Task: estimate the r2SCAN+rVV10 result for tetragonal Ba2CuMoSe6 in I4/m (remark: doubtful: the average over energy may be far from the value at the Fermi level itself, and can even change the other way).
Answer: DOS within ~0.2 eV of E_F 0.444 states/eV per atom

Q: What does DFT-PBEsol give for tetragonal Ta3W2Pt5 in P4/mmm (-0.75% biaxial strain in the (001) plane)?
A: The unit cell dimension a is 2.738 Å, the lattice constant c is 20.54 Å, the density ρ is 20.34 g/cm3, the average nearest-neighbor distance is 2.738 Å, the smallest first-neighbour distance of platinum is 2.738 Å and the longest center-to-vertex distance in the Pt coordination polyhedron is 2.851 Å.

Q: What does PBEsol+D3 give for hexagonal MgS in P6_3mc (-1% uniaxial strain along [1-100])?
A: The strain energy is 0.358 meV/atom and the stress along the uniaxial loading direction (positive for tension) is -0.499 GPa.

Task: estimate the DFT-PBEsol result for tetragonal Sr2TiMnO6 in P4/mmm (+1.6% biaxial strain in the (001) plane, other dimensions held) (remark: not the ground state).
Answer: magnetic moment 0.30 Bohr magnetons per atom

Task: estimate the DFT-PBEsol result for inverse perovskite LiSrH3 in Pm-3m.
Answer: formation energy -0.57 eV atom⁻¹

Task: estimate the CHGNet 0.3.0 (machine-learned potential) result for orthorhombic WGeO4 in Pmn2_1 (remark: doubtful: it relaxed to a cell whose proportions differ from the given one's by over 8%).
Answer: bulk modulus B 154 GPa

Q: What does DFT-PBEsol give for monoclinic Ta8CN7 in Pm?
A: The DOS within ~0.4 eV of E_F is 0.289 states/eV per atom.

Q: What does DFT-PBE give for monoclinic KBiHf2O6 in C2/m?
A: The electron band mass is 1.38 m₀.

Q: What does HSE06@PBE give for monoclinic ordered GeS0.5Se0.25Te0.25 in Pm (-1% biaxial strain in the (001) plane)?
A: The calculated band gap E_g is 0.72 eV.

Task: estimate the MACE-MPA-0 (machine-learned potential) result for TaVO5 in Pm (at 3 GPa).
Answer: volume 12.8 A^3/atom
Experimentally, TaVO5 (Pnma) at ambient pressure has a volume of 16.19 Å³/atom (diffraction).

Task: estimate the revPBE result for CsPbI2Br in Pmmm (started as P21/m) (remark: doubtful: it includes the strain energy of another functional's geometry).
Answer: structural energy difference relative to the Pmmm form -0.07 meV/atom

Q: What does DFT (LDA) give for cubic SrSnO3 in Pm-3m (at 8 GPa) (remark: doubtful)?
A: The hole effective mass (harmonic mean over directions) is 0.960 m₀.